Computed values

Within r2SCAN-L, Al4P3Bi (R3m, No. 160) is found to have an energy of formation of -0.45 eV/atom.

Ruddlesden-Popper K3Zn2F7 was studied in GGA-PBEsol, where its energy of formation equals -2.59 eV/atom.

Within r²SCAN, Hf4O2AsTe (P-6m2) is found to have an energy of formation of -1.40 eV/atom.

Within GGA-PBEsol, Cu2HfAs2 (P-3m1) is found to have an energy of formation of -0.42 eV/atom.

LaYPd2Ga2 (P-3m1) was studied in GGA-PBEsol, where its energy of formation equals -0.85 eV/atom.

ScIr2In (P4/mmm) was studied in PET-OMat-S (machine-learned potential), where its energy of formation equals -0.63 eV/atom.

Ti3MoGe2 (P4/mmm, No. 123) was studied in mBEEF, where its energy of formation equals -0.44 eV/atom.

YVO4 (I41/amd, No. 141) was studied in GGA-PBEsol, where its energy of formation equals -3.10 eV/atom.

LiAgB2S4 (I-4, No. 82) was studied in MACE-MPA-0 (machine-learned potential), where its energy of formation equals -0.53 eV/atom.

Within GGA-PBEsol, In3BPSb3 (R3m, No. 160) is found to have an energy of formation of 0.20 eV/atom.

YSc3In4 (I4/mmm, No. 139) was studied in SevenNet-l3i5 (machine-learned potential), where its energy of formation equals -0.46 eV/atom.

ZnGeSb (P-3m1, No. 164) was studied in DFT-LDA, where its energy of formation equals 0.14 eV/atom.

Within vdW-DF2, ZnIn2GeN4 (I-42m, No. 121) is found to have an energy of formation of 0.04 eV/atom.

Ti2TaCd (Fm-3m, No. 225) was studied in HSE (remark: doubtful: it includes the strain energy of another functional's geometry), where its energy of formation equals 0.21 eV/atom.

Within SevenNet-l3i5 (machine-learned potential), Nb8Ta3W (C2/m, No. 12) is found to have an energy of formation of -0.02 eV/atom.

Within PET-OMat-S (machine-learned potential), Ni3Sn-type LaAl3 is found to have an energy of formation of -0.45 eV/atom. Experiment gives it a formation enthalpy of -176 kJ/mol (powder, direct calorimetry).

CsAuTe (Cmcm, No. 63) was studied in GGA-PBEsol, where its energy of formation equals -0.62 eV/atom.

Within MACE-MPA-0+D3(BJ) (machine-learned potential), Ba2LaNbO6 (R-3, No. 148) is found to have an energy of formation of -3.21 eV/atom.

Y2LuF3Br6 (C2/m) was studied in SevenNet-l3i5+D3(BJ) (machine-learned potential), where its energy of formation equals -2.79 eV/atom.

Within vdW-DF2, WTi5N3 (P3m1, No. 156) is found to have an energy of formation of -0.98 eV/atom.

Ga2AlP2As (I-4m2, No. 119) was studied in PET-OMAD-S (machine-learned potential), where its energy of formation equals -0.42 eV/atom.

ZnMg3SeTe3 (Pmm2, No. 25) was studied in PET-MAD-S 1.6 (machine-learned potential), where its energy of formation equals -1.01 eV/atom.

Sc4PdAg (Cmmm) was studied in MACE-MPA-0 (machine-learned potential), where its energy of formation equals -0.34 eV/atom.

LaTaSi (P4/nmm, No. 129) was studied in PET-OMAD-S (machine-learned potential), where its energy of formation equals -0.53 eV/atom.